{"formula": "Ba1 Cl4 Sr1", "sg": "R-3m, no. 166", "xc": "r2SCAN+rVV10", "atomic volume [Å3/atom]": 30.1}
{"formula": "Fe1 O7 Ru1 Sr3", "sg": "I4mm, no. 107", "xc": "r2SCAN+U", "atomic volume [Å3/atom]": 13.2}
{"formula": "Sc2NiAl8", "sg": "P4/mmm", "xc": "r²SCAN", "atomic volume [Å3/atom]": 16.4}
{"formula": "KNa(O2)3", "sg": "P-1", "xc": "r²SCAN", "atomic volume [Å3/atom]": 14.4}
{"formula": "BiO2", "sg": "Pmc21", "xc": "r²SCAN", "atomic volume [Å3/atom]": 17.6, "experiment": "BiO2 (P21/m): volume 23.80 Å³/atom (298 K, diffraction)"}
{"formula": "Hg2 I1 Rb1", "sg": "Cmcm, no. 63", "xc": "r2SCAN+rVV10", "atomic volume [Å3/atom]": 37.3}
{"formula": "B2 K1 Mo1 O6", "sg": "R-3, no. 148", "xc": "r2SCAN+U", "atomic volume [Å3/atom]": 12.4}
{"formula": "KInSn2Br6", "sg": "C2/c", "xc": "r2SCAN+rVV10", "atomic volume [Å3/atom]": 33.0}
{"formula": "Au8 Hf1 Zn2", "sg": "C2/m, no. 12", "xc": "r²SCAN", "atomic volume [Å3/atom]": 17.1}
{"formula": "Au1 Ca6 In2", "sg": "P4_2/mnm, no. 136", "xc": "r²SCAN", "atomic volume [Å3/atom]": 31.1}
{"formula": "Co2 Ga1 Y5", "sg": "I4/mcm, no. 140", "xc": "r²SCAN", "atomic volume [Å3/atom]": 24.1}
{"formula": "Np1 O6 Sc1 Zn1", "sg": "P-31c, no. 163", "xc": "r²SCAN", "atomic volume [Å3/atom]": 12.2}
{"formula": "Cr2 Eu5 O12", "sg": "C2/m, no. 12", "xc": "r²SCAN", "atomic volume [Å3/atom]": 13.3}
{"formula": "FrV(PO4)2", "sg": "C2/m", "xc": "r2SCAN+U", "atomic volume [Å3/atom]": 15.8}
{"formula": "Ca2 Li3 O6 Ru1", "sg": "C2/m, no. 12", "xc": "r²SCAN", "atomic volume [Å3/atom]": 11.1}
{"formula": "Ho4RhIn", "sg": "F-43m", "xc": "r²SCAN", "atomic volume [Å3/atom]": 25.7}
{"formula": "In1 Nb10 Sn3 Ti2", "sg": "Pmmm, no. 47", "xc": "r²SCAN", "atomic volume [Å3/atom]": 18.6}
{"formula": "TiRh2Pt", "sg": "P4/mmm", "xc": "r²SCAN", "atomic volume [Å3/atom]": 14.2}
{"formula": "SrCeO3 (strontium cerium oxide)", "sg": "Pnma, no. 62", "xc": "r²SCAN", "atomic volume [Å3/atom]": 15.9}
{"formula": "P1 Se1 Ti2", "sg": "R3m, no. 160", "xc": "r²SCAN", "atomic volume [Å3/atom]": 16.6}
{"formula": "K3ZnF6", "sg": "P-1", "xc": "r²SCAN", "atomic volume [Å3/atom]": 16.2}
{"formula": "Ba3 Ca1 O9 Te2", "sg": "P-3m1, no. 164", "xc": "r²SCAN", "atomic volume [Å3/atom]": 15.3}
{"formula": "K2Be(SeO4)2·2H2O", "sg": "P2_1/c, no. 14", "xc": "r²SCAN", "atomic volume [Å3/atom]": 13.3}
{"formula": "C1 P2 Sc5", "sg": "Pbam, no. 55", "xc": "r²SCAN", "atomic volume [Å3/atom]": 17.1}